{"formula": "ZnBi", "sg": "Pbca", "xc": "PBEsol", "atomic volume [Å3/atom]": 26.3, "observed": "ZnBi (P63mc): volume 33.44 Å³/atom (diffraction)"}